DFT results

Crystal, Symmetry, Case, measured, Theory, Remark, Result
SnGe₁₁, "R3, rhombohedral", "neutral Sn monovacancy, 48-atom cell, Sn-rich", -, r2SCAN, -, E_form 2.73 eV
MnPtCu₂ (100), "I4/mmm, tetragonal", 3.7 Å film, -, HSE06, doubtful: it includes the strain energy of another functional's geometry, surface formation energy 1.54 J m-2
cubic K₂SiF₆, "Fm-3m, cubic", -, "optical gap = 9.6 eV (powder, 7.3 K, exciton peak in synchrotron VUV luminescence excitation spectrum)", PBEsol, -, calculated energy band gap 7.48 eV
BaPd₂Ga (11-20), "R-3m, rhombohedral", 6.6 Å film, -, HSE06, doubtful: it includes the strain energy of another functional's geometry, surface formation energy 0.79 J m-2
Zr₃InB, "Pm-3m, cubic", -, -, r2SCAN, -, unit-cell edge length a 4.657 angstrom
MgV₂O₄, "I4₁/amd, tetragonal", -, -, r2SCAN, -, unit-cell edge length a 5.854 angstrom; c-axis length 8.577 angstrom
Y₈CP₃Se₃, "R-3m, rhombohedral", "substitutional Lu impurity at the Y site (6-fold site), 1 in 16", -, r2SCAN, -, unit-cell edge length a 7.922 angstrom; c-axis length 19.82 angstrom; average distance from the dopant site to its 6 nearest neighbors 2.789 angstrom; volumetric strain based on volume per atom -0.578 %
Y₂ZrZn₃ (10-10), "P-3m1, trigonal", 16.8 Å film, -, HISS, -, E_vac − EF 3.14 eV
TaNbCo₄, "P-6m2, hexagonal", "neutral Nb monovacancy, 36-atom cell, from the pure elements", -, MACE-MPA-0 (machine-learned potential), -, E_form 2.58 eV
MgYAu₂ (10-10), "P6₃/mmc, hexagonal", 12.0 Å film, -, SOGGA, doubtful, density of states within about 0.2 eV of the Fermi energy 0.576 states/eV per atom
Th2Al2C3, Pnnm, "(010) surface, 17.3 Å film", -, HSE06, -, E_vac − EF 3.03 eV
PtTiNb2S8, P3m1, "Zr substituting for Nb (site 2 of 2), 1 in 8", -, PET-MAD-S 1.6 (machine-learned potential), doubtful: it includes the strain energy of another functional's geometry, ΔE_sub -1.58 eV
kesterite Cu₂ZnSnSe₄, -, "substitutional Sc impurity at the Cu site (site 1 of 2), 1 in 10", -, r2SCAN+rVV10+SOC, doubtful: it includes the strain energy of another functional's geometry, ΔE_sub -1.65 eV
KRb3Cd2Cl4Br4, Amm2, -, -, r2SCAN, -, Rb₂CdCl₂Br₂–K₂CdCl₂Br₂ mixing energy (I4/mmm endmembers as reference) 0.771 meV per atom
HgZn2S3, Fdd2, -, -, MACE-MPA-0+D3(BJ) (machine-learned potential), without LO-TO splitting, ω_max(Γ) 327 cm⁻¹
Al₇P₄As₃, "Cm, monoclinic", "substitutional C impurity at the As site (site 1 of 3), 1 in 6", -, r2SCAN, -, unit-cell edge length a 16.96 angstrom; unit-cell parameter b 3.843 angstrom; c-axis length 9.517 angstrom; average distance from the dopant site to its 4 nearest neighbors 1.995 angstrom; volumetric strain based on volume per atom -4.533 %
SrAgAl₂Si (100), "Imm2, orthorhombic", 8.4 Å film, -, r2SCAN, -, density of states within about 0.2 eV of the Fermi energy 0.398 states/eV per atom
MgB₄, "Pnma, orthorhombic", -, -, HSE06, -, calculated maximum gap around the Fermi energy 0.704 eV; calculated HOMO-LUMO gap 0.704 eV
NbPtSi, Pnma, "(001) surface, 7.4 Å film", -, HSE06, doubtful: it includes the strain energy of another functional's geometry, surface formation energy 2.44 J m-2
Mg₂Si, "P4/nmm, tetragonal", "neutral Si monovacancy, 24-atom cell", -, r2SCAN, doubtful, density of states within about 0.4 eV of the Fermi energy 0.238 states/eV per atom
NiAl₅, -, "(110)-cut slab, about 8 Å thick, with Ti for the outermost Al", -, MS-B86bl, -, magnetic moment 0.26 μ_B/atom
V2Ta3Nb2C7, R3m, -, -, PBEsol+DMFT, -, largest local d moment surviving at long times in the paramagnet 0.207 Bohr magnetons; maximum instantaneous local moment of a d shell 1.786 Bohr magnetons
Mg₂Cd₃Te₅, "R3m, rhombohedral", -, -, r2SCAN, -, average volume per atom 34.6 A^3/atom
MgZnSe2, Cm, "neutral Mg-on-Zn antisite (site 2 of 3), 24-atom cell, from the pure elements", -, PET-OMat-S (machine-learned potential), -, E_form -1.09 eV
ScBiTe3, -, "neutral Sc-on-Bi antisite in a sheet, 35-atom cell, from the pure elements", -, r2SCAN+D3(BJ)-ATM, -, E_form -2.97 eV
GdSF, P4/nmm, "neutral Li interstitial, 24-atom cell", undoped GdSF (P4/nmm): band gap = 2.53 eV (optical absorption edge), HSE06, "doubtful: the run may have ended in a false, metastable or unconverged electronic or spin state", calculated maximum gap around the Fermi energy 1.850 eV; calculated HOMO-LUMO gap 0.000 eV; total spin moment per cell 56.25 Bohr magnetons
In₈P₂SnAs₅, "P2, monoclinic", close pair, -, r2SCAN, -, unit-cell edge length a 8.586 angstrom; unit-cell parameter b 12.53 angstrom; c-axis length 8.493 angstrom; minimum distance between the two tin atoms 4.293 angstrom
K₂CuSb, "Cmcm, orthorhombic", -, -, Hartree-Fock, -, calculated maximum gap around the Fermi energy 6.973 eV; calculated HOMO-LUMO gap 6.973 eV
Ti6MoCo5, Immm, "(001) surface, 6.3 Å film", -, PBEsol, -, mean nearest-neighbour distance 2.493 angstrom; extent of the slab's atomic coordinates along the surface normal 4.264 angstrom; smallest interatomic separation 2.385 angstrom
TaWSi, "Pnma, orthorhombic", "neutral Ta on the Si site, 24-atom cell, from the pure elements", -, MACE-MPA-0 (machine-learned potential), -, E_form 3.11 eV
Mn2AlB2 MAB phase, Cmmm, "W substituting for Mn, 1 in 10", -, r2SCAN, -, density of states within about 0.4 eV of the Fermi energy 0.418 states/eV per atom; spin polarization P close to the Fermi level 27.53 %; total spin moment per cell 3.725 Bohr magnetons; largest atomic spin magnetic moment 1.085 Bohr magnetons
Ge₂Si, "Pmm2, orthorhombic", -, -, LDA, -, calculated maximum gap around the Fermi energy 0.256 eV; calculated HOMO-LUMO gap 0.256 eV